With GW (G₀W₀@r2SCAN), we obtain for rhombohedral ordered Ge₁.₅Si₁.₅N₄ (No. 146) ((0001) in-plane biaxial strain of +0.75%) a computed energy gap of 4.79 eV. Calculations on tetragonal MnFe₄Pt₁₅ (No. 123) with r²SCAN yield a computed energy gap of 0.00 eV. Calculations on ZrSnS4 (P-4m2) (-2% uniaxial strain along [001]) with HSE06 yield a computed energy gap of 1.84 eV. With r2SCAN+D3(BJ), we obtain for orthorhombic CaCuO₂ (No. 65) (+1.5% strain along [001], no Poisson relaxation) a computed energy gap of 0.00 eV. In experiments on unstrained CaCuO2 (P4/mmm), the band gap is 1.5 eV. With HSE06, we obtain for monoclinic Ir₂As₃N (No. 4) (lattice parameters set to Ir₂P₃N values) a computed energy gap of 0.88 eV. Calculations on C12H8AgN5O3 (C2) (at 1 GPa) with LDA yield a computed energy gap of 1.39 eV. Calculations on FeMnPt3Ni (P4mm) with PBEsol+DMFT (remark: not the ground state) yield a computed energy gap of 0.00 eV. With PBEsol, we obtain for orthorhombic CaIrPb₂ (No. 63) ((001) in-plane biaxial strain of +2%) a computed energy gap of 0.00 eV. Calculations on orthorhombic Pb₃SnS₄ (No. 31) with HSE06 yield a computed energy gap of 1.42 eV. With PBEsol, we obtain for tetragonal HfZr₄Zn (No. 123) (+1.5% biaxial strain in (100), no Poisson relaxation) a computed energy gap of 0.00 eV. Calculations on cubic platinic oxide (PtO₂) (No. 205) ((111) in-plane biaxial strain of -2.4%) with SCAN yield a computed energy gap of 0.00 eV. Measurements on PtO2 (P-3m1) find a band gap of 1.3 eV (film, optical). Calculations on monoclinic Co₃Ag₄Cu (No. 10) with LDA yield a computed energy gap of 0.00 eV.